Ti3In (space group P21/m)
functional: r2SCAN meta-GGA
magnetic moment: 0.00 μB/atom

triclinic CoP$_{3}$O$_{9}$ (space group P-1)
functional: r²SCAN+U
magnetic moment: 0.00 μB/atom

rhombohedral GaCo$_{8}$Sc$_{3}$ (space group R3m)
functional: r2SCAN meta-GGA
magnetic moment: 0.91 μB/atom

hexagonal Fe$_{4}$ZrB (space group P6/mmm)
functional: r2SCAN meta-GGA
magnetic moment: 1.33 μB/atom

delafossite AgYbO$_{2}$
functional: r2SCAN meta-GGA
magnetic moment: 0.00 μB/atom

cubic WTaSr$_{2}$O$_{6}$ (space group Fm-3m)
functional: r²SCAN+U
magnetic moment: 0.00 μB/atom

monoclinic Ti$_{3}$Sc$_{2}$Ge$_{4}$ (space group P2$_{1}$/c)
functional: r2SCAN meta-GGA
magnetic moment: 0.18 μB/atom

rhombohedral Mn$_{2}$Rb$_{3}$H$_{9}$ (space group R-3c)
functional: r2SCAN meta-GGA
magnetic moment: 0.00 μB/atom

Mo2O4(PO4) (space group P212121)
functional: r²SCAN+U
magnetic moment: 0.09 μB/atom

monoclinic VLiCs$_{2}$F$_{6}$ (space group C2/m)
functional: r²SCAN+U
magnetic moment: 0.20 μB/atom

triclinic OsHCl$_{6}$ (space group P-1)
functional: r²SCAN+rVV10
magnetic moment: 0.00 μB/atom

tetragonal VP$_{2}$ (space group I4/mcm)
functional: r2SCAN meta-GGA
magnetic moment: 0.00 μB/atom

tetragonal Pd$_{3}$IrSc$_{4}$ (space group P4/mmm)
functional: r2SCAN meta-GGA
magnetic moment: 0.01 μB/atom

tetragonal SnVRh$_{2}$ (space group I4/mmm)
functional: r2SCAN meta-GGA
magnetic moment: 0.00 μB/atom

tetragonal NiCo$_{2}$Si (space group I-4m2)
functional: r2SCAN meta-GGA
magnetic moment: 0.68 μB/atom

monoclinic RuMnBa$_{2}$O$_{6}$ (space group C2/m)
functional: r²SCAN+U
magnetic moment: 0.10 μB/atom

orthorhombic Rh$_{4}$Ce$_{3}$Si$_{4}$ (space group Immm)
functional: r2SCAN meta-GGA
magnetic moment: 0.22 μB/atom

rhombohedral AlGdCO (space group R-3m)
functional: r2SCAN meta-GGA
magnetic moment: 0.88 μB/atom

Ce2Pb3Bi3 (space group Pmmm)
functional: r²SCAN+rVV10
magnetic moment: 0.00 μB/atom

rhombohedral PbTa$_{3}$P$_{6}$O$_{24}$ (space group R3)
functional: r2SCAN meta-GGA
magnetic moment: 0.03 μB/atom

monoclinic Fe$_{4}$O$_{5}$F$_{3}$ (space group Pc)
functional: r²SCAN+U
magnetic moment: 0.00 μB/atom

orthorhombic Cr$_{3}$Cl$_{5}$F (space group Cmmm)
functional: r²SCAN+U+rVV10
magnetic moment: 0.00 μB/atom

tetragonal Pd$_{3}$Co (space group P4/mmm)
functional: r2SCAN meta-GGA
magnetic moment: 0.75 μB/atom
experiment: Pd3Co (phase not stated): saturation moment per atom = 0.85 μB (extrapolated to 0 K and infinite field, magnetic induction)

tetragonal AlPd$_{4}$Hf$_{3}$ (space group P4/mmm)
functional: r2SCAN meta-GGA
magnetic moment: 0.00 μB/atom

FeBr2 (space group Ibam)
functional: r²SCAN+U+rVV10
magnetic moment: 0.00 μB/atom
experiment: FeBr2 (P-3m1): saturation moment per atom = 1.416 μB (in a saturating field, 4.2 K, magnetization above the metamagnetic transition at 3.15 T)

monoclinic Nb$_{2}$CuSr$_{3}$O$_{9}$ (space group C2/m)
functional: r2SCAN meta-GGA
magnetic moment: 0.00 μB/atom

orthorhombic NiCuRb$_{2}$O$_{4}$ (space group Fdd2)
functional: r²SCAN+U
magnetic moment: 0.00 μB/atom

orthorhombic VKF$_{4}$ (space group Pna2$_{1}$)
functional: r²SCAN+U
magnetic moment: 0.00 μB/atom

orthorhombic Ce$_{4}$N$_{2}$Se$_{3}$ (space group Pnma)
functional: r2SCAN meta-GGA
magnetic moment: 0.44 μB/atom

tetragonal Fe$_{4}$HfGe$_{2}$ (space group P4$_{2}$/mnm)
functional: r2SCAN meta-GGA
magnetic moment: 1.37 μB/atom

triclinic CaCo$_{3}$C$_{4}$O$_{12}$ (space group P1)
functional: r²SCAN+U
magnetic moment: 0.00 μB/atom

cubic Np$_{3}$HgK$_{4}$O$_{12}$ (space group Im-3m)
functional: r2SCAN meta-GGA
magnetic moment: 0.00 μB/atom